First-principles data

ordered Sn0.5Ge0.5 (P3m1); GGA-PBEsol; volume 28.6 Å^3/atom
InZnH3 (Pm-3m); r2SCAN meta-GGA (remark: doubtful: the cell is unstable against strain in DFT); stiffness matrix element C11 34.88 GPa; stiffness matrix element C12 63.39 GPa; stiffness matrix element C44 36.15 GPa
4H-carborundum, -1.5% (0001) biaxial strain; r2SCAN meta-GGA; volume 10.1 Å^3/atom; vs experiment: unstrained SiC (R3m): volume = 10.33 Å³/atom (diffraction)
Pt4GeSi3 (Pm); PET-MAD-S 1.6 (machine-learned potential); volume 15.5 Å^3/atom
TaNbMo2Al12 (Pmmm), -3.6% uniaxial strain along [100], other dimensions held; GGA-PBEsol; N(E) within ~0.4 eV of EF 0.363 states/eV per atom; energy difference ΔE with respect to the unstrained lattice 14.61 meV per atom; axial stress under uniaxial loading (tensile positive) -8.803 GPa
CsSc3Au2Te6 (C2/m), uniaxial strain ∥ [010]: +1.5%; MS2 (remark: doubtful: the gap is so narrow that the bands may be crossed or inverted); computed energy band gap 0.12 eV
CoCu2Al (R-3m); EAM (force field); Hill-averaged shear modulus GH 27.98 GPa; E_Hill 75.61 GPa; stiffness matrix element C11 132.5 GPa; stiffness matrix element C12 63.34 GPa; stiffness matrix element C13 48.83 GPa; stiffness matrix element C33 177.8 GPa
LaHfNO2 (I212121); r2SCAN meta-GGA; volume 13.9 Å^3/atom
GaAl2 (P-3m1), +1.2% biaxial strain in the (0001) plane; GGA-PBEsol; lowest optical phonon frequency at Γ (imaginary shown as negative) 74.17 cm⁻¹
ordered Hf0.25Ti0.25Zr0.5O2 (I-42m), +3% (100) biaxial strain; PET-OMAD-S+D3(BJ) (machine-learned potential); volume 11.1 Å^3/atom
AuAgSn8 (C222), -0.75% (001) biaxial strain; SevenNet-l3i5 (machine-learned potential); volume 26.4 Å^3/atom
GeSi7 (P-43m), -2.25% biaxial strain in the (001) plane; DFT-LDA; lowest optical phonon frequency at Γ (imaginary shown as negative) 98.90 cm⁻¹